Simulation summary

[r2SCAN meta-GGA] molybdenum trifluoride (#62): V/N = 14.1 Å^3/atom; vs expt.: MoF3 (Pm-3m): volume 14.81 Å³/atom (diffraction)
[HSE06 hybrid DFT] BaThI₆ (#163): calculated bandgap = 4.12 eV
[HSE06 hybrid DFT] Li₃FeNbO₅ (#8): calculated minimum direct band gap = 2.29 eV, calculated density = 4.34 g/cc
[r2SCAN meta-GGA] BeV₂O₆ (#15): calculated density = 2.68 g/cc, E_compound − E_competing phases = -7 meV per atom, cohesive energy of the solid = 5.92 eV/atom
[r²SCAN+rVV10] NaLi₂AlF₆ (#142): calculated density = 2.81 g/cc, E_compound − E_competing phases = 21 meV per atom, cohesive energy of the solid = 4.81 eV/atom
[r²SCAN+U] Na₂VO₃ (#70) (remark: the magnetic order is undecided): largest site-resolved magnetic moment = 0.82 Bohr magnetons, saturation magnetic polarisation Js = 0.18 T
[r²SCAN+U] lanthanum vanadite (#62): calculated density = 6.49 g/cc, E_compound − E_competing phases = -61 meV per atom
[r²SCAN+rVV10] Ti(TeO₃)₂ (#4): calculated density = 5.28 g/cc, E_compound − E_competing phases = 28 meV per atom, cohesive energy of the solid = 4.87 eV/atom
[spin-polarised G₀W₀@HSE06 (with PBE+U's spin-orbit coupling added)] perovskite RbMnF3 (Pm-3m): conduction band edge spin splitting (HSE06+G0W0 with SOC) = 0.00 eV, QP band gap Eg (G0W0/HSE06, with SOC) = 7.83 eV, HSE06+G0W0+SOC energy of the lowest empty d level relative to the conduction band minimum = 2.60 eV
[r2SCAN meta-GGA] Ir₃CuSn₄ (#121): formation energy per atom = 0.45 eV/atom
[r2SCAN meta-GGA] AlSbOF₄ (#9): modulus of rigidity (G) = 29 GPa, elastic modulus = 70 GPa
[r²SCAN+rVV10] Cs₂NiSnCl₆ (#187): calculated density = 3.78 g/cc, E_compound − E_competing phases = 34 meV per atom, cohesive energy of the solid = 3.46 eV/atom